Simulation summary

hexagonal ordered Ge1.5Si1.5N4 (space group P-6, #174), +3% isotropic strain within the (0001) plane by PBE+D3(BJ) -> theoretical smallest direct gap 2.509 eV
monoclinic AlCl3 (space group C2/m, #12), +2% isotropic strain within the (001) plane by GW (G0W0 from PBE) -> theoretical smallest direct gap 7.814 eV
trigonal ordered Al0.5Ga0.5N (space group P3m1, #156), at a pressure of 3 GPa by r2SCAN -> theoretical smallest direct gap 3.489 eV
3R-MoSSe (space group R3m) by PBE0@PBE -> theoretical smallest direct gap 2.848 eV
rhombohedral ordered HTa0.5Nb0.5O3 (space group R3, #146) by PBE -> theoretical smallest direct gap 2.956 eV
tetragonal WSe3 (space group P4/mbm, #127), -0.75% isotropic strain within the (001) plane by HSE06@PBE -> theoretical smallest direct gap 1.156 eV
tetragonal ordered Ge0.25Si0.75O2 (space group P-4, #81), +3% strain along the [100] axis, no transverse cell relaxation by GLLB-SC -> theoretical smallest direct gap 8.781 eV
tetragonal Ba2SnTiO6 (space group P4/mmm, #123), relaxed from Pmmm by HSE06 -> theoretical smallest direct gap 3.373 eV
trigonal PbCdS2 (space group P3m1, #156), at a pressure of 1 GPa by PBE0@PBE -> theoretical smallest direct gap 3.183 eV
rhombohedral InAlS3 (space group R3c, #161), [11-20], [0001] shear strain component = +4.5% by PBE -> theoretical smallest direct gap 1.499 eV
monoclinic ordered Ba0.5Sr0.5TiO3 (space group Pm, #6), +2.4% isotropic strain within the (100) plane by HSEsol -> theoretical smallest direct gap 3.716 eV; vs experiment: Ba0.5Sr0.5TiO3 (alloy, Pm-3m): smallest direct gap 3.96 eV (film, optical transmittance)
MoSeTe (space group P3m1), +0.75% biaxial strain in the (0001) plane by r2SCAN+rVV10 -> theoretical smallest direct gap 0.646 eV
rhombohedral ordered Ge0.5Si0.5O2 (space group R-3m, #166) by PW91 -> theoretical smallest direct gap 3.650 eV
cubic NaBiHf2O6 (space group Fm-3m, #225) by HSE03 -> theoretical smallest direct gap 1.955 eV
tetragonal ordered Cd0.5Hg0.5S (space group P-4m2, #115), -0.75% isotropic strain within the (001) plane by GW (G0W0 from PBE) -> theoretical smallest direct gap 0.715 eV
trigonal ordered Si0.5Ge0.5 (space group P3m1, #156), +2% isotropic strain within the (0001) plane by GW (G0W0 from PBE) -> theoretical smallest direct gap 0.635 eV
TiSiO4 (space group Ima2) by revTPSS -> theoretical smallest direct gap 3.887 eV
tetragonal Rb3HI2 (space group P4/mmm, #123) by LDA -> theoretical smallest direct gap 3.106 eV
YIn2N3 (space group P-3m1) by WC -> theoretical smallest direct gap 0.986 eV
Cd5ZnO6 (space group P-3m1) by HSE03 (remark: doubtful: the step to a band edge, which was taken from another method's bands, may not hold here) -> theoretical smallest direct gap 0.878 eV
trigonal Mg3S2Se (space group P3m1, #156), at a pressure of 3 GPa by PBEsol+U -> theoretical smallest direct gap 2.809 eV
tetragonal Na4BaS2Br2 (space group P4/mmm, #123), at the lattice parameters of Na4BaS2I2 by HSE06@PBE -> theoretical smallest direct gap 3.042 eV
vacancy-ordered double perovskite Cs2TeCl6 (space group Fm-3m), -1% biaxial strain in the (001) plane by HSE06@PBE -> theoretical smallest direct gap 3.633 eV
tetragonal ordered PbZr0.5Hf0.5O3 (space group P4mm, #99) by PBEsol -> theoretical smallest direct gap 2.426 eV
trigonal ordered Ge0.75Si0.25 (space group P3m1, #156) by PBE0 -> theoretical smallest direct gap 1.577 eV
cubic NbMnCoAl (space group F-43m, #216) by HSE06 -> theoretical smallest direct gap 1.151 eV
tetragonal Ba3In2O6 (space group I4/mmm, #139), under biaxial strain of -2.4% in the (100) plane, other dimensions fixed by r2SCAN -> theoretical smallest direct gap 2.043 eV
trigonal Sn7Ge3Si2 (space group P3m1, #156) by HSEsol -> theoretical smallest direct gap 0.151 eV
HfOS (space group F-43m) by HSE06 -> theoretical smallest direct gap 2.295 eV
zincblende CdS by HSE06 -> theoretical smallest direct gap 1.856 eV; vs experiment: band gap 2.4 eV (sphalerite)
anatase-type ZrO2 (space group I41/amd), +1% uniaxial strain along [001] by HSE06@PBE -> theoretical smallest direct gap 6.167 eV; vs experiment: unstrained ZrO2 (monoclinic, P21/c): smallest direct gap 5.3 eV (electron energy loss spectroscopy)
Bi2Te3, sheet, -0.5% biaxial strain in its plane by PBE0@PBE -> theoretical smallest direct gap 2.437 eV